Computed values

TlInS₂-III by r²SCAN -> electronic permittivity 8.92; vs measured: TlInS2 (C2/c): electronic permittivity 6.55 (in the basal plane, 300 K, Wemple-DiDomenico fit to the visible and near-infrared index)
K2MgTiS4 (P2) by r²SCAN -> net magnetic moment 0.0 μB/atom